Simulation summary

* zincochromite (ZnCr₂O₄), neutral Va_Cr defect, 28-atom supercell, referenced to the pure elements: DFT-PBEsol (remark: not the ground state) formation energy 3.16 eV
* IrPtCu₂Al₈ intermetallic (C222), Sn_Al defect (next to 11 Al, 2 Cu and 2 Ir), 1 of 24 replaced: DFT-PBEsol density of states within about 0.4 eV of the Fermi level 0.395 states/eV per atom
* B1 CaSe: DFT-r2SCAN longitudinal speed of sound in a polycrystal 5.168 km/s, transverse speed of sound in a polycrystal 3.127 km/s, elastic Debye temperature 346.3 K
* TaNiAl2 (I-4m2): SevenNet-l3i5 (machine-learned potential) volume 14.8 Å³/atom
* hafnium tin sulfide HfSnS₄ (Pc): MACE-MPA-0 (machine-learned potential) formation energy -0.83 eV/atom
* (100) ZrCuSiAs surface (P4/nmm), t_film = 9.1 Å: DFT-PBEsol mean distance to the nearest neighbour 2.514 Å, distance between the film's outermost nuclei 7.701 Å, shortest distance between two atoms 2.375 Å
* rock-salt ScN (Fm-3m), (110) surface, 14.2 Å film: DFT-PBE calculated band gap 0.00 eV; vs lab value: bulk ScN (rock salt, Fm-3m): band gap = 1.2 eV (ARPES)
* BaSr intermetallic (Pm3̄m): PET-MAD-S 1.6 (machine-learned potential) shear modulus (Hill average) 3.40 GPa, Young's modulus (Hill average) 8.79 GPa, energy of mixing from Sr and Ba in the Im-3m structure 5.525 meV/atom, Poisson's ratio (Hill average) 0.295, longitudinal speed of sound in a polycrystal 1.931 km/s, transverse speed of sound in a polycrystal 1.042 km/s
* (100) Cs₂SnBrCl₅ surface (I4mm), t_film = 3.7 Å: DFT-r2SCAN (remark: doubtful: it includes the strain energy of another functional's geometry) surface energy 0.13 J/m2
* Mg2Pb (Fm-3m), (110) surface, 14.7 Å film: DFT-PBE mean distance to the nearest neighbour 2.967 Å, distance between the film's outermost nuclei 12.73 Å, shortest distance between two atoms 2.919 Å
* Pt3Al (I4/mcm), neutral Pt-on-Al antisite, 32-atom cell: DFT-PBE density of states within about 0.4 eV of the Fermi level 0.754 states/eV per atom
* TiSnGe₄Si₂O₁₆ (Pmm2): DFT-PBEsol hole mass (harmonic mean over directions) 1.384 m_e, energy of mixing from SnGe2SiO8 and TiGe2SiO8 in the Pmmn structure 2.548 meV/atom
* gallium aluminum oxide GaAlO₃ (Cm): SevenNet-l3i5 (machine-learned potential) formation energy -2.42 eV/atom
* hafnium titanium nitride Hf₂Ti₅N₇ (P1̄), neutral Va_N defect (site 4 of 4), calculated in a cell of 28 atoms: DFT-r2SCAN mean outward shift of the defect site's first shell of neighbours 0.069 Å, largest shift of a host atom 0.088 Å
* TiBrCl (P4/nmm): DFT-PBE net magnetic moment 0.67 μB/atom
* (112̄0) Nb₃CN₂ surface (P6̄m2), t_film = 9.0 Å: r²SCAN+D3(BJ) density of states within about 0.2 eV of the Fermi level 0.460 states/eV per atom
* Ni₂GeSi (Pmc2₁): DFT-r2SCAN (remark: doubtful: it includes the strain energy of another functional's geometry) formation energy -0.34 eV/atom
* tantalum niobium oxide Ta₃NbO₁₀ (Pm): DFT-PBEsol formation energy -2.83 eV/atom
* Mg3ZnSeS3 (Pm-3m): DFT-PBEsol shear modulus (Hill average) 50.51 GPa, Young's modulus (Hill average) 124.8 GPa, elastic constant C11 147.5 GPa, elastic constant C12 44.05 GPa, elastic constant C44 49.71 GPa
* AgCuAl intermetallic (Imm2), (100) surface plane, t_film = 7.6 Å: DFT-r2SCAN mean distance to the nearest neighbour 2.549 Å, distance between the film's outermost nuclei 6.137 Å, shortest distance between two atoms 2.447 Å
* (112̄0) Ga₂PAs surface (P3m1), t_film = 5.9 Å: HSE06@PBE ionization energy 5.84 eV
* TiNbAl₆ intermetallic (C2/m): TPSS density of states within about 0.4 eV of the Fermi level 0.315 states/eV per atom
* (001) CoNiGeSi surface (P2₁/m), t_film = 11.7 Å: MACE-MPA-0 (machine-learned potential) surface energy 1.38 J/m2
* palladium platinum cobalt oxide Pd₂PtCo₃O₆ (C2/m): DFT (LDA) density 9.591 g/cm³, mean distance to the nearest neighbour 1.894 Å, lattice constant a 4.826 Å, lattice constant b 8.359 Å, lattice constant c 6.061 Å, β of the conventional cell 105.4 °
* Ge-IV: revPBE calculated band gap 0.00 eV
* aluminum magnesium zinc oxide Al₄MgZnO₈ (F4̄3m): rigid-ion Morse (force field) shear modulus (Hill average) 83.64 GPa, Young's modulus (Hill average) 222.6 GPa, highest zone-centre vibration of the computed cell 951.5 cm⁻¹, energy of mixing from Al2ZnO4 and Al2MgO4 in the Fd-3m structure 0.031 meV/atom, Poisson's ratio (Hill average) 0.331, longitudinal speed of sound in a polycrystal 8.946 km/s
* AlBN₂ (Cm): DFT (LDA) mean electron effective mass 0.73 m_e
* ferroelectric LiNbO₃ (R3c), Zr_Nb defect, 1 of 8 replaced: DFT-PBE (remark: doubtful) net spin moment of the cell 0.999 μB, largest spin moment on one atom 0.089 μB
* Sn₄SiGe₃ (Cm): DFT-PBE energy of mixing from SnGe and SnSi in the Imm2 structure 5.851 meV/atom
* CoPdNi intermetallic (I4mm): EAM (force field) bulk modulus 164 GPa
* (010) Ga₅P₄As surface (Cm), t_film = 7.8 Å: HSE06@PBE ionization energy 5.72 eV
* (001) α-cristobalite GeO₂ surface (P4₁2₁2), t_film = 7.2 Å: MACE-MPA-0+D3(BJ) (machine-learned potential) surface energy 1.52 J/m2